Simulation summary

Compound  Symmetry  System  Functional  Remark  Result  experiment
Cs2CuCl4  Pnma  -  r²SCAN  -  c33 24.6 GPa; c44 1.5 GPa; c66 3.8 GPa  -
half-Heusler ZrCoSb  -  -  BLYP  -  vL 5.23 km/s; vT 2.97 km/s; θD 362 K  longitudinal speed of sound 5.54 km/s (give or take 0.39, at room temperature, by ultrasonic pulse-echo, on a polycrystal), transverse speed of sound 3.192 km/s, Debye temperature 392 K (polycrystal, from elastic constants, from speeds of sound)
beta-brass (CuZn)  Pm-3m  -  BLYP  -  vL 3.91 km/s; vT 1.60 km/s; θD 176 K  Debye temperature 299 K
Li₂B₄O₇ (dilithium tetraborate)  I4₁cd  -  HSEsol  -  calculated E_gap 7.6 eV  optical gap 7.3 eV (absorption edge)
face-centered cubic metallic rhodium  -  -  optB86b-vdW  -  vL 6.31 km/s; vT 3.61 km/s; θD 496 K  longitudinal speed of sound 6.194 km/s (298 K), transverse speed of sound 3.64 km/s (polycrystal), Debye temperature 480 K (compiled low-temperature limit)
CsCuS₆  P1̄  -  vdW-DF3-opt2  -  enthalpy of formation -0.4 eV atom⁻¹  -
AlB2-type zirconium boride  -  -  LAK  -  average volume per atom 10 Å³ per atom  volume 10.18 Å³/atom (diffraction)
CaF2-type cobalt disilicide  -  -  r²SCAN  -  lattice parameter a 5.315 Å  a = 5.365 Å (300 K)
omeiite (OsAs₂)  Pnnm  on the r2SCAN structure  r2SCAN with independent particles and HSE06's gap, where absorption reaches 1 per μm  by direct transitions alone, 0.32 eV above the indirect gap  calculated Eg^opt 1.60 eV  optical gap 0.9 eV (at 300 K, by optical reflection, on a polycrystal)
rock-salt titanium mononitride  Fm3̄m  -  SCAN  -  c33 634 GPa; c44 178 GPa; c66 178 GPa  C44 163 GPa (cubic)
TaCl₃ (tantalum(III) chloride)  C2/m  -  GGA-PBEsol  -  lattice parameter a 6.119 Å; unit-cell parameter c 6.766 Å; ∠(a, c) 104.47 °  -
bixbyite yttrium(III) oxide  -  -  revPBE  -  bulk modulus B0 131 GPa  bulk modulus 149.5 GPa (single crystal, Brillouin scattering)
thenardite (Na2SO4)  Fddd  -  r2SCAN+rVV10  -  average volume per atom 12 Å³ per atom  volume 12.67 Å³/atom (diffraction)
NiO (nickel monoxide)  Fm3̄m  -  GGA-PBEsol  -  lattice parameter a 4.120 Å  a = 4.17 Å (rock-salt, paramagnetic phase, approximate)
CuFeS2  I-42d  -  B3LYP  -  lattice parameter a 5.405 Å; unit-cell parameter c 10.632 Å  a = 5.286, c = 10.41 Å (chalcopyrite)
cobalt triantimonide skutterudite  -  -  HSE  -  enthalpy of formation -0.1 eV atom⁻¹  formation enthalpy -67 kJ/mol (skutterudite)